First-principles data

crystal, symmetry, case, method, remark, result, observed
Ru3NiAl4, I4/mmm, "Pt substituting for Ni, 1 in 4", PBEsol+DMFT, -, largest paramagnetic-state d-shell local moment at long times 0.094 μB; largest instantaneous d-electron local moment 1.365 μB, -
Li4ZnCdGe2S8, "Amm2, #38", -, r2SCAN, -, V/N 20.4 Å3/atom, -
magnesium cadmium zinc sulfide Mg2Cd2ZnS5, "Cm, #8", "(010)-oriented surface, slab thickness = 4.0 Å", HSE06, -, EA 3.16 eV, -
scandium zirconium nitride Sc2ZrN3, "Immm, #71", "(001)-oriented surface, slab thickness = 14.3 Å", PBEsol, -, E_surf 2.77 J/m2, -
Ti4AlCNO, Imm2, -, HSE06, -, calculated energy band gap 0.00 eV, -
cesium mercury indium telluride CsHg2InTe4, "I222, #23", "neutral Hg(i) center, 32-atom supercell, referenced to the pure elements", PBEsol, -, defect formation energy 0.02 eV, -
YbPt3 intermetallic, "Pm-3m, #221", "(111)-oriented surface, slab thickness = 9.3 Å", r2SCAN, -, E_surf 1.53 J/m2, -
SrCuBi intermetallic, "R3m, #160", "(11-20)-oriented surface, slab thickness = 9.1 Å", HSE06, doubtful: it includes the strain energy of another functional's geometry, E_surf 0.63 J/m2, -
tungsten molybdenum silicide W9MoSi17, "C2, #5", -, rSCAN, -, calculated energy separation between the highest filled and lowest empty states 0.000 eV, -
magnesium zinc oxide Mg2ZnO3, "Cmc21, #36", "(110)-oriented surface, slab thickness = 9.8 Å", PBEsol, -, VBM depth below vacuum 5.96 eV, -
ruthenium aluminum silicide Ru2AlSi, "P4/mmm, #123", "(110)-oriented surface, slab thickness = 4.1 Å", LDA, -, calculated energy band gap 0.00 eV, -
Rb2PdF3Br, Amm2, "neutral Pd vacancy, 28-atom cell", DD-r2SCANH, -, calculated energy separation between the highest filled and lowest empty states 2.383 eV; net spin magnetization integrated over the cell 2 μB; largest atomic spin magnetic moment 0.568 μB, -
Zr5Ge3N, P63/mcm, -, MS0, -, "near-Fermi-level density of states (DOS, window half-width ≈ 0.4 eV) 0.437 states/eV per atom", -
FeCoPt intermetallic, "Imm2, #44", -, SevenNet-0 (machine-learned potential), -, formation energy -0.14 eV/atom, -
ordered Cd0.8Zn0.2Se, "I-4, #82", -, PBEsol+D3(BJ), -, CBM effective mass 0.06 m_e, -
Cu, Fm-3m, -, r2SCAN+rVV10, -, "near-Fermi-level density of states (DOS, window half-width ≈ 0.4 eV) 0.284 states/eV per atom", -
Zr3RuFe2 intermetallic, "P4/mmm, #123", -, PET-OMat-S (machine-learned potential), -, B0 159 GPa, -
Pb8S3SeTe4, R-3m, "neutral Te vacancy (site 2 of 2), 32-atom cell", r2SCAN, -, mean outward relaxation of the nearest neighbours around the defect -0.120 Å; largest displacement magnitude among host-lattice atoms 0.135 Å, -
(11-20)-oriented PbGeTeO6 surface, "P312, #149", slab thickness = 10.2 Å, HSE06, -, calculated minimum direct energy gap 4.035 eV, -
(100)-oriented Cu2SiS3 surface, "Cmc21, #36", slab thickness = 16.2 Å, HSE06, -, calculated minimum direct energy gap 2.996 eV, bulk Cu2SiS3 (Cc): band gap 2.56 eV (powder)
titanium niobium nitride Ti3NbN, "Pm-3m, #221", "neutral Nb(i) center, supercell of 35 atoms", r2SCAN+D3(BJ)+SOC, -, "near-Fermi-level density of states (DOS, window half-width ≈ 0.4 eV) 0.722 states/eV per atom", -
rubidium silver oxide RbAgO2, "C2/c, #15", "(100)-oriented surface, slab thickness = 16.3 Å", HSE06, -, VBM depth below vacuum 6.19 eV, -
Zn2SnSiP4, I-4, "In substituting for Si, 1 in 5", HSE06, "doubtful: the k-mesh, or the interpolation on it, may be too coarse", calculated largest energy gap near the Fermi level 1.902 eV, -
Sr2AuZn4Sn3 intermetallic, "C222, #21", "Co(Zn) center (site 2 of 3), substituted fraction x = 1/12", PBEsol, -, "near-Fermi-level density of states (DOS, window half-width ≈ 0.4 eV) 0.401 states/eV per atom; spin polarisation near the Fermi level -7.53 %; net spin magnetization integrated over the cell 0.753 μB; largest atomic spin magnetic moment 0.639 μB", -